formula, symmetry, case, functional, remark, theoretical electronic band gap [eV], experimental value
trigonal Ag₂SrBaAs₂, "P-3m1, #164", -, hybrid DFT (HSE06), -, 0.48, -
rhombohedral BeK₄P₂, "R-3m, #166", -, an optimally tuned hybrid, -, 2.62, -
tetragonal gallium tantalate (GaTaO₄), "I4₁/a, #88", -, hybrid DFT (HSE06), -, 4.91, "GaTaO4 (P2/c): band gap = 4.61 eV (powder, diffuse reflectance)"
tetragonal NiPS, "P4₁2₁2, #92", -, DFT (r2SCAN), -, 0.40, -
LiNbO3-type ZnPbO₃, -, -, r2SCANh, -, 1.05, -
tetragonal InLiI₂, "I4/mcm, #140", -, hybrid DFT (HSE06), -, 1.13, -
Sr3Ge2O4Te3, R3m, -, r2SCAN+rVV10, -, 1.79, -
CsNaZrS3, Cmcm, -, hybrid DFT (HSE06), -, 2.72, -
LiCuAl2Se4, Pc, -, DD-RSH-CAM with spin-orbit coupling, -, 3.84, -
KCu3S2, P-3m1, -, hybrid DFT (HSE06), -, 2.61, "KCu3S2 (C2/m): band gap = 1.46 eV (powder, UV-vis absorption)"
orthorhombic Al₁₁Gd₃, "Immm, #71", -, DFT (r2SCAN), -, 0.00, -
KLi2MnF6, P-1, -, r2SCAN+U, -, 0.47, -
orthorhombic SnCsSb, "Imm2, #44", -, hybrid DFT (HSE06), -, 1.19, -
MoB2O6, Pmn21, -, hybrid DFT (HSE06), -, 4.06, -
tetragonal BeCa₂N₂, "I4/mmm, #139", start: r²SCAN, GW (G0W0 from r2SCAN), -, 2.40, -
orthorhombic lanthanum rhodate (LaRhO₃), "Pnma, #62", -, hybrid DFT (HSE06), -, 2.16, "band gap = 1.6 eV (perovskite, approximate value)"
TmIr3B2, P6/mmm, -, DFT (PBE), 4f levels left out, 0.00, -
hexagonal Fe₃Ti₄, "P6/mmm, #191", -, DFT (PBE), -, 0.00, -
triclinic BaGe₃P₂S₄, "P1, #1", -, hybrid DFT (HSE06), -, 1.90, -
tetragonal silver gallium telluride (AgGaTe₂), "I-42d, #122", -, hybrid DFT (HSE06), -, 1.18, "band gap = 1.32 eV (chalcopyrite, direct)"
orthorhombic AuTlSe₂, "Pmmm, #47", -, hybrid DFT (HSE06), -, 0.00, -
Rb2TcCl6, Fm-3m, -, r2SCAN+rVV10, -, 1.93, -
yellow thallium iodide, -, start: r²SCAN, GW (G0W0 from r2SCAN), -, 3.26, band gap = 2.79 eV
cubic RuLi₂Si, "F-43m, #216", -, DFT (r2SCAN), -, 0.00, -